Calculated properties

- CdNiTi2O6 [R3]: PW91 calculated maximum bandgap in the neighbourhood of the Fermi energy 1.300 eV, calculated energy gap between occupied and unoccupied states 1.300 eV
- antimony sulfobromide [Pnma], neutral S_Br, supercell size: 24 atoms: PBE0 calculated maximum bandgap in the neighbourhood of the Fermi energy 1.620 eV, calculated energy gap between occupied and unoccupied states 1.075 eV, cell spin magnetic moment 1 μ_B, maximum site-projected spin moment 0.344 μ_B; vs expt.: undoped SbSBr (Pnma): optical gap = 2.2 eV (approximate, light absorption)
- AlIn2PAs2 [P3m1]: HSE calculated maximum bandgap in the neighbourhood of the Fermi energy 1.136 eV, calculated energy gap between occupied and unoccupied states 1.136 eV
- SnSi4C5 [R3m], neutral V_C (site 5 of 5), supercell size: 40 atoms: GFN1-xTB (tight binding) calculated maximum bandgap in the neighbourhood of the Fermi energy 0.215 eV, calculated energy gap between occupied and unoccupied states 0.000 eV
- ZnCdTe2 [P-4m2], neutral V_Cd, supercell size: 32 atoms: GGA-PBEsol (remark: doubtful: the moment doesn't fit the electron count, so bands are partly filled on this k-mesh) calculated maximum bandgap in the neighbourhood of the Fermi energy 0.883 eV, calculated energy gap between occupied and unoccupied states 0.000 eV
- ZnMgO2 [P-4m2]: HSE06@PBE calculated maximum bandgap in the neighbourhood of the Fermi energy 3.742 eV, calculated energy gap between occupied and unoccupied states 3.742 eV; vs expt.: ZnMgO2 (alloy, P63mc): band gap = 4.5 eV (film)
- willemite-II silicon nitride [I-43d]: HSE03 calculated maximum bandgap in the neighbourhood of the Fermi energy 5.260 eV, calculated energy gap between occupied and unoccupied states 5.260 eV; vs expt.: Si3N4 (amorphous): band gap = 5.0 eV (stoichiometric)
- CaMgZn4As4 [P-1], neutral As-on-Zn antisite (4-fold site), 30-atom cell: BLYP calculated maximum bandgap in the neighbourhood of the Fermi energy 0.287 eV, calculated energy gap between occupied and unoccupied states 0.000 eV